Calculations on a 2D sheet of MoReSe₃S with DFT (LDA) yield a work function of 4.5 eV. Calculations on B2 YZn in Pm3̄m (+2% biaxial strain in the (111) plane, other dimensions held) with DFT-r2SCAN (remark: without LO-TO splitting) yield an ω_max(Γ) of 145 cm^-1. With DFT-r2SCAN, we obtain for KSnO3 in P4mm a D(E) averaged from about 0.2 eV below to about 0.2 eV above E_F of 0.991 states/eV per atom. Calculations on NaPt3Al in P6/mmm with DFT-PBE yield a D(E) averaged from about 0.2 eV below to about 0.2 eV above E_F of 0.346 states/eV per atom. With GFN1-xTB (tight binding), we obtain for Sn₈Ge₇C in F4̄3m a min. optical phonon freq. at Γ (imag. as negative) of -26.49 cm^-1. Measurements on Ni3Fe (Pm-3m) find a volume of 11.14 Å³/atom (diffraction). With EAM (force field), we obtain for Ni3Fe in R-3m a cell volume per atom of 11 Å^3/atom. With HSE06@PBE, we obtain for LiBaGaP2 in I-4m2 (-1% uniaxial strain along [001]) a calculated smallest direct gap of 1.059 eV. With PET-MAD-S 1.6 (machine-learned potential), we obtain for BaSrZr₂O₆ (barium strontium zirconium oxide) in P4/mmm (+0.75% biaxial strain in the (001) plane) a cell volume per atom of 15 Å^3/atom. Calculations on HfTiVN3 in C2/m with DFT-PBE yield a density of 8.700 g cm⁻³, an average nearest-neighbor distance of 2.110 angstrom, a lattice parameter along the a axis of 5.294 angstrom, a lattice parameter b of 9.236 angstrom, a c of 5.281 angstrom and a lattice angle β of the conventional cell of 109.2 °. Calculations on GaCu₂Zn intermetallic in P4/mmm (on the lattice of NiCu2Zn) with DFT (LDA) yield a calculated band gap of 0.0 eV. With vdW-DF-cx, we obtain for K₂ReF₄Cl₂ in P4/mmm (at 1.5 GPa) a net magnetic moment μ of 0.3 μB/atom. Calculations on Pb₂SnO₃ (lead tin oxide) in P2₁/m (-3.6% uniaxial strain along [100], other dimensions held) with rev-vdW-DF2 yield an effective mass of electrons of 0.28 mₑ. In experiments on unstrained TiS2 (P-3m1), the volume is 19.14 Å³/atom (diffraction). With r2SCAN+rVV10, we obtain for TiS2 in P-3m1 (+1% biaxial strain in the (0001) plane) a cell volume per atom of 20 Å^3/atom. Calculations on GaAlP₂ (gallium aluminum phosphide) in P3m1 with DFT-r2SCAN yield a reciprocal of the direction-averaged inverse hole effective mass of 0.363 mₑ. With DFT (LDA), we obtain for PbBi intermetallic in P4/mmm (-3% biaxial strain in the (110) plane) a calculated band gap of 0.0 eV. Calculations on Mo₄SSe₇ in P3m1 with GFN1-xTB (tight binding) (remark: doubtful: it relaxed to a cell whose proportions differ from the given one's by over 8%) yield a cell volume per atom of 20 Å^3/atom.